Within r2SCAN and r2SCAN+rVV10, cubic SnSe₂ (tin diselenide) in #227 is found to have a total (electronic + ionic) dielectric constant of 15.2. When SnSe2 (P-3m1) is measured, the static permittivity is 23.2 (in the basal plane, infrared reflectivity).
Within r²SCAN, Sr-åkermanite (strontium magnesium disilicate) is found to have a √⟨u_c²⟩ of Sr at 298 K of 0.084 Å, a 298 K rms displacement ⟨u_⊥c²⟩^(1/2) of strontium atoms of 0.088 Å, a √⟨u_c²⟩ of Mg at 298 K of 0.085 Å, a 298 K rms displacement ⟨u_⊥c²⟩^(1/2) of magnesium atoms of 0.074 Å, a √⟨u_c²⟩ of Si at 298 K of 0.068 Å and a 298 K rms displacement ⟨u_⊥c²⟩^(1/2) of silicon atoms of 0.071 Å.
CaGe(SO4)3 in R3c was studied in r²SCAN (remark: signs depend on the cell's orientation), where its piezoelectric modulus d15 equals -0.6 pC/N, its piezoelectric modulus d22 equals 0.9 pC/N, its piezoelectric modulus d31 equals -0.5 pC/N and its piezoelectric modulus d33 equals 3.5 pC/N.
Within r²SCAN, tetragonal LaHO (lanthanum oxyhydride) in #129 (evaluated at temperature T = 300 K) is found to have an a-axis lattice thermal conductivity of a single 100 nm grain of 6.1 W/m·K, an intragrain lattice thermal conductivity along b for a grain size of 100 nm of 6.1 W/m·K and a lattice contribution to the thermal conductivity along c within one grain of size 100 nm of 5.1 W/m·K.
γ-MoNi₃ was studied in r²SCAN, where its F_vib(50 K) equals 38 meV per atom, its F_vib(100 K) equals 36 meV per atom, its F_vib(200 K) equals 22 meV per atom, its F_vib(298 K) equals -1 meV per atom, its F_vib(600 K) equals -116 meV per atom and its F_vib(1000 K) equals -327 meV per atom.
Within r2SCAN+rVV10, ThOTe in P4/nmm is found to have a calculated band gap of 0.59 eV. In experiments on ThOTe (P4/nmm), the optical gap is 1.45 eV (at an unstated temperature, by optical absorption, on a single crystal).
Within HSE06, Ru 3d5/2 in orthorhombic Y₃RuO₇ in #20 is found to have a core-level binding energy referenced to the VBM of 280.50 eV.
Within r2SCAN+U, tetragonal CrRhGeO₆ in #102 is found to have a nearest-neighbour Ge–O distance of 1.88 Å, a nearest-neighbour Cr–O distance of 1.91 Å and a nearest-neighbour Rh–O distance of 1.94 Å.
Within r²SCAN, orthorhombic magnesium silicon nitride (evaluated at temperature T = 600 K) is found to have a third-order anharmonic force in classically sampled thermal configurations as a percent of the harmonic force of 17, a 4ph percentage of the scattering rate of heat-carrying modes of 5 and a coherences' conductivity κC as a percentage of total lattice thermal conductivity of 3.
Ba3Sn2O7 in I4/mmm was studied in r²SCAN, where its maximum phonon frequency equals 733 cm^-1, its highest longitudinal-optic mode frequency at the Brillouin zone centre equals 687 cm^-1, its average phonon frequency equals 276 cm^-1, its Debye temperature from the mean phonon frequency equals 529 K, its largest gap in the vibrational density of states (VDOS) equals 39 cm^-1 and its zero-point energy equals 51.3 meV per atom.
Electrons in HoNbO4 in C2/c was studied in HSE06, where its thermoelectric power at 600 K and a carrier density of 1e+18 cm⁻³ equals -758 uV/K, its thermoelectric power at 600 K and a carrier density of 1e+19 cm⁻³ equals -560 uV/K, its thermoelectric power at 600 K and a carrier density of 1e+20 cm⁻³ equals -363 uV/K and its thermoelectric power at 600 K and a carrier density of 1e+21 cm⁻³ equals -177 uV/K.
triclinic Nb₂Se₉ in #2 was studied in r2SCAN+SOC (remark: The undoped crystal's own electrons and holes change the coefficient by 10 μV/K or more up to 10¹⁸ per cm³ at 600 K and up to 10¹⁹ at 900 K, and the second set's often at heavier doping and lower temperature too. Those values, of which some even have their sign reversed, hang on the gap, and on giving electrons and holes the same relaxation time. r2SCAN usually makes a gap too narrow. HSE06 gives these bands a gap of 1.48 eV), where its ratio of electrical conductivity to relaxation time along the highest-conductivity axis at 600 K without doping equals 0.0037 ×10¹⁸ per Ω m s, its ratio of electrical conductivity to relaxation time along the highest-conductivity axis at 900 K without doping equals 0.11 ×10¹⁸ per Ω m s, its electrical conductivity divided by relaxation time (undoped, second-best conducting axis, 600 K) equals 0.0012 ×10¹⁸ per Ω m s, its electrical conductivity divided by relaxation time (undoped, second-best conducting axis, 900 K) equals 0.029 ×10¹⁸ per Ω m s, its electrical conductivity divided by relaxation time (undoped, third-best conducting axis, 600 K) equals 0.00069 ×10¹⁸ per Ω m s and its electrical conductivity divided by relaxation time (undoped, third-best conducting axis, 900 K) equals 0.018 ×10¹⁸ per Ω m s.
Within r2SCAN+rVV10, trigonal In₂CrTe₄ in #164 (evaluated at temperature T = 300 K) is found to have a median group velocity vg of the heat carriers in the most thermally resistive direction of 0.79 km/s and a median phonon lifetime (heat-carrying modes, minimum-κ direction) of 51 ps.
Holes in tetragonal Ag₂InAlTe₄ in #82 was studied in HSE06+SOC, where its largest ratio of power factor to scattering time at room temperature equals 6.0 ×10¹⁰ W/(m K² s), its largest ratio of power factor to scattering time at 600 K equals 18 ×10¹⁰ W/(m K² s) and its largest ratio of power factor to scattering time at 900 K equals 33 ×10¹⁰ W/(m K² s).
orthorhombic Mg₁₄NiMnO₁₆ in #47 was studied in r2SCAN+U, where its mean phonon frequency ⟨ω⟩ for Mg atoms equals 345 cm^-1, its mean phonon frequency ⟨ω⟩ for Ni atoms equals 233 cm^-1, its mean phonon frequency ⟨ω⟩ for Mn atoms equals 231 cm^-1 and its mean phonon frequency ⟨ω⟩ for O atoms equals 442 cm^-1.
Within HSE06, electrons as charge carriers in cubic Cs₂KSmCl₆ in #225 is found to have a largest ratio of power factor to scattering time at room temperature of 22 ×10¹⁰ W/(m K² s), a largest ratio of power factor to scattering time at 600 K of 42 ×10¹⁰ W/(m K² s) and a largest ratio of power factor to scattering time at 900 K of 48 ×10¹⁰ W/(m K² s).